LiAlC [R-3m] was studied in TASK, where its computed direct–fundamental bandgap difference (TASK) equals 0.83 eV. Within HSE06, Cs1 Cu2 Nb1 S2 Se2 [P-4] is found to have a computed minimum direct band gap of 2.71 eV. Within r2SCAN, Al2 In1 Zr1 [I4/mmm] is found to have a shear modulus of 75 GPa and an elastic modulus of 180 GPa. the (0 1 0) N3 Sr2 Ta1 surface [C2/c] was studied in r2SCAN, where its γ_surf equals 0.76 J/m2. Ba1 Ni1 Se3 Ta1 [Cmcm] was studied in r2SCAN+rVV10, where its maximum local magnetic moment equals 0.53 Bohr magnetons, its J_s equals 0.00 T, its modulus of the electron spin polarization P(E_F) equals 0.00 % and its min(E_non-FM) − E_FM equals -49 meV per magnetic atom. In the lab, S1 Se1 W1 (P3m1) shows an optical gap of 1.9 eV (film, 1 layer, 0 K, photoluminescence). Within HSE06, S1 Se1 W1 [P-3m1] is found to have a computed band gap of 1.39 eV. the (1 1 1) C20 N40 Sn1 Zn19 surface [P1] was studied in r2SCAN, where its γ_surf equals 0.36 J/m2. Al7 Cr7 Hf1 O48 Sb8 Tl1 [C2] was studied in r2SCAN+U (remark: the magnetic order is undecided), where its magnetization M equals 0.19 μ_B/atom. Ni4 O11 Re2 [P321] was studied in r2SCAN+U+rVV10, where its bulk modulus K equals 47 GPa. MgZrF6 [Fm-3m] (ion: Mn2+) was studied in r2SCAN+U, scaled to measurement, where its E_em(Mn²⁺) from r²SCAN+U equals 2.09 eV. Within r2SCAN, the (10-12) surface of Mn3Co2As5 [P63/mmc] is found to have a γ_surf of 1.02 J/m2. Zn2GaO2N [Cmc21] was studied in r2SCAN, where its shear modulus equals 63 GPa and its elastic modulus equals 167 GPa. Within r2SCAN+rVV10, Ga3 La1 Te6 [C2/c] is found to have a shear modulus of 19 GPa and an elastic modulus of 47 GPa. Cs1 Hf6 Mg1 S16 Sc23 Se32 [P2/m] was studied in r2SCAN+rVV10, where its bulk modulus K equals 24 GPa. Within PBEsol, Cu8 I4 Te4 Ti1 [F-43m] is found to have a bulk modulus K of 56 GPa. Within rev-vdW-DF2, Br8 Cl7 Ga8 Sb1 [P2] is found to have a computed minimum direct band gap of 1.41 eV.